First-principles data

| Compound | Space group | System | experiment | Method | Remark | Result |
|---|---|---|---|---|---|---|
| BaBiO2Cl | Cmcm | - | - | r2SCAN+rVV10 | - | density 6.39 g/cm3; signed distance to the hull of all other phases (positive above) -62 meV per atom; crystal binding energy relative to isolated atoms 4.66 eV per atom |
| KBCl4 | I-42m | - | - | evGW0 | - | calculated E_g 9.54 eV |
| K3TaS4 | Pnma, #62 | - | - | r2SCAN+rVV10 | - | density 3.09 g/cm3; signed distance to the hull of all other phases (positive above) -197 meV per atom; crystal binding energy relative to isolated atoms 4.41 eV per atom |
| Nb3Rh | Pm-3n | - | band gap = 0 eV (A15, a metal, no gap) | r2SCAN+rVV10 | - | calculated E_g 0.00 eV |
| VNiPd6 | Pm, #6 | - | - | DFT (r2SCAN) | - | largest atom-resolved magnetic moment 1.60 Bohr magnetons; saturation magnetic polarisation J_s 0.03 T; unsigned degree of spin polarisation at E_F 52 %; energy of the lowest non-ferromagnetic order relative to the ferromagnetic state -21.6 meV per magnetic atom |
| B-doped W Σ5(310) GB (2 dopant atoms) | - | - | - | DFT-PBE | - | boundary energy σ_GB -2.16 J/m^2; segregation energy of the least favorably bound solute -4.31 eV; GB expansion δz 0.463 Å |
| Nb5Cu4Si4 | I4/m, #87 | - | volume = 14.38 Å³/atom (diffraction) | DFT (r2SCAN) | - | volume per atom 14.3 Å³ per atom |
| GaN(10−10) + 4 Mg − 3 Ga (structure 574523) | - | - | - | Our DFT code (PBEsol) | - | energy relative to the initial configuration -0.06 eV |
| Cs2AgSbCl6 double perovskite | - | - | - | hybrid DFT (HSE06) | - | calculated E_g 2.15 eV |
| NaInO2 | I4_1/amd, #141 | - | - | DFT (r2SCAN) | - | density 5.84 g/cm3; crystal binding energy relative to isolated atoms 4.11 eV per atom |
| wolframite-type ZnMoO4 | - | - | band gap = 3.22 eV (wolframite) | r2SCAN+D4 | - | calculated E_g 2.51 eV |
| TaO(AsO4) | P4/n, #85 | - | - | DFT (r2SCAN) | - | ε_∞ (r2SCAN) 4.02 |
| CaGaSiH | P3m1, #156 | (01-12) surface | - | r2SCAN+rVV10 | may be polar | surface energy σ 0.96 J/m^2 |
| BaHo3Ir3 | P4/nmm, #129 | - | - | DFT (r2SCAN) | 4f levels left out | calculated E_g 0.00 eV |
| LiMgHfPd | P4/nmm, #129 | - | - | DFT (r2SCAN) | - | density 7.37 g/cm3; signed distance to the hull of all other phases (positive above) 52 meV per atom; crystal binding energy relative to isolated atoms 3.83 eV per atom; density of states at the Fermi energy 0.40 per eV per atom |
| Er3Pt4 | R-3, #148 | (14-50) surface | - | DFT (r2SCAN) | - | work function 3.78 eV |
| ScNiGa4 | Cmcm, #63 | - | - | DFT (r2SCAN) | - | density 6.72 g/cm3; signed distance to the hull of all other phases (positive above) 25 meV per atom; crystal binding energy relative to isolated atoms 3.83 eV per atom; density of states at the Fermi energy 0.29 per eV per atom |
| BaHgF4 | R-3m, #166 | - | - | DFT (r2SCAN) | - | formation energy per atom -2.85 eV per atom |
| delafossite YCuO2 | R-3m | - | - | r2SCAN+rVV10 | - | self-trapped hole (STH) binding energy 0.15 eV; hole polaron level depth (ε_pol − E_VBM) 0.64 eV |
| Na2PdCl6 | P-31m | - | - | hybrid DFT (HSE06) | - | calculated direct band gap 3.03 eV |
| 675 °C-annealed WS2 with a MoS2 content of 25% and tantalum doping of 10^16.8 cm⁻³ (growth conditions: 800 °C, anion share 1, 10^−4 bar hydrogen) | - | - | - | Our DFT code (r2SCAN) | hydrogen from H2 or its compound with the anion, whichever gives it the lower chemical potential | log10 p (cm^-3) 16.65; supersaturation (μ − μ_sat) -1.26 eV |
| Ba2PdPt2 | Cmce, #64 | - | - | DFT (r2SCAN) | - | volume per atom 25.2 Å³ per atom |
| ordered Hf0.5Ti0.5O2 | Cmm2, #35 | - | - | DFT (r2SCAN) | - | net magnetic moment μ 0.00 μB per atom |
| ZnTe, doped with 10^17.9 cm⁻³ As, grown at 700 °C with anion share 0.1 | - | - | - | VASP (PBEsol with hybrid band edges) | - | log10 p (cm^-3) 17.76; acceptor ionization energy E_A 0.0495 eV; log₁₀ of the concentration of compensating charges in cm⁻³ 15.62; supersaturation (μ − μ_sat) -0.429 eV |
| Ta2SiB2 | Cmmm, #65 | (0 1 0) surface | - | r2SCAN+rVV10 | - | surface energy σ 0.60 J/m^2 |
| B2 YRh | - | (1 1 1) surface | - | r2SCAN+rVV10 | - | surface energy σ 1.75 J/m^2 |
| Rb2ZrO3 | Cmcm, #63 | - | - | DFT (r2SCAN) | - | formation energy per atom -2.67 eV per atom |
| MoAl3 | P6_3/mmc, #194 | - | - | DFT (r2SCAN) | - | density 4.43 g/cm3; crystal binding energy relative to isolated atoms 4.10 eV per atom; density of states at the Fermi energy 0.606 per eV per atom |
| CsAlTiO4 | F-43m, #216 | - | - | DFT (r2SCAN) | - | volume per atom 19.7 Å³ per atom |
| Na2Si3O7 | C2/c | - | - | DFT (r2SCAN) | - | formation energy per atom -2.74 eV per atom |
| Bi in −1.5% strained Ge(001) in the presence of Br (Δμ = −0.45 eV) | - | - | - | Our DFT code (r2SCAN) | - | surface energy γ 0.678 J/m^2; threshold chemical potential for clearing -0.852 eV; margin to a phase boundary 0.35 eV; energy of the segregated relative to the unsegregated state -2.35 eV |
| MoSe2: monolayer MoSe2 with 1 Mo, 1 Ti and 1 H added, structure 3d98b1 | - | - | - | Our DFT code (PBEsol) | - | energy relative to the initial configuration 3.72 eV |